## Zn2Cd3SSe2Te2 (Cm)
DFT-PBE results
calculated band gap: 0.38 eV

## MgZnSe2 (11-20) surface (P3m1), slab thickness = 6.1 Å
HSE06@PBE results
calculated band gap: 3.46 eV

## brookite (titanium dioxide)
DFT-PBEsol results
calculated band gap: 2.31 eV
observed: band gap = 3.2 eV (brookite, direct)

## MgCdTe2 (11-20) surface (R3m), slab thickness = 9.3 Å
GLLB-SC results
calculated band gap: 3.20 eV

## MoRh (P-6m2), (11-20) surface, 5.5 Å film
DFT-PBE results
calculated band gap: 0.00 eV
observed: bulk MoRh (phase not stated): band gap = 0 eV (a metal, no gap)

## FeRhSi (P-62m)
DFT-PBEsol results
calculated band gap: 0.00 eV

## InGaN2 (Pmn21)
PBE+D3(BJ)+SOC results
calculated band gap: 0.37 eV
observed: In0.5Ga0.5N (alloy, wurtzite, P63mc): band gap = 1.75 eV (film, 295 K, optical absorption)

## cubic boron arsenide
PBEsol+D3(BJ) results
calculated band gap: 1.11 eV
observed: band gap = 1.82 eV (cubic (zinc blende), single crystal, 300 K, UV-visible absorption)